BLYP run on scheelite ZrGeO4 finished: calculated band gap = 3.97 eV
HSE06@PBE run on stishovite (SiO2), (100)-oriented surface, film thickness 10.5 Å finished: calculated band gap = 6.68 eV [observed: bulk SiO2 (P42/mnm): optical gap 8.75 eV (single crystal, 290 K, optical absorption threshold)]